Computed values

## Y7B3 [Pmma]
r2SCAN results
volume: 24.2 Å³/atom

## NiTi2V2N3 [P-3m1]
r2SCAN results
remark: the magnetic order is undecided
net spin moment: 0.16 μ_B/atom

## Mn7Co9B4 [Cmmm]
r2SCAN results
volume: 10.3 Å³/atom

## FeCuC [Pm]
r2SCAN results
largest atom-resolved magnetic moment: 2.89 μ_B
absolute spin polarisation at the Fermi level: 43 %

## ScZn2 [P6_3/mmc]
r2SCAN results
volume: 16.5 Å³/atom

## SrFe2SiO5 [P-1]
r2SCAN+U results
volume: 12.8 Å³/atom

## MnZn2 [Fd-3m], (110) surface plane
r2SCAN results
E_surf: 1.36 J/m^2

## La3CuO5 [P2_1/m]
r2SCAN results
formation energy: -3.07 eV/atom

## Zn2SnSiN4 [P4_2/nnm]
r2SCAN+rVV10 results
net spin moment: 0.00 μ_B/atom

## Gd2Cr2O7 [I4_1/a]
r2SCAN+U results
volume: 11.5 Å³/atom

## ScTi2CN2 [Immm]
the RPA on formation and cohesion (on r2SCAN's orbitals) results
remark: from hcp Ti
random-phase-approximation (RPA) formation energy: -1.54 eV/atom

## Ba3(AsO4)2 [R-3m]
r2SCAN results
formation energy: -2.52 eV/atom
expt.: formation enthalpy -3421.7 kJ/mol (298.15 K)

## Mn2Co4GeAs [P4/mmm]
r2SCAN results
crystallographic density D_x: 8.82 g/cm3
signed distance to the hull of all other phases (positive above): 18 meV atom⁻¹
cohesive energy E_c: 4.26 eV/atom
DOS at the Fermi level: 0.24 per eV per atom

## NiPd2O3 [Pmna]
r2SCAN+U results
calculated direct band gap: 0.16 eV

## ZnGe(NH3)2S3 [R3], (11-20) surface
r2SCAN results
E_surf: 0.15 J/m^2

## S [C2]
rev-vdW-DF2 results
volume: 27.8 Å³/atom
expt.: S (Fddd): volume 25.32 Å³/atom (diffraction)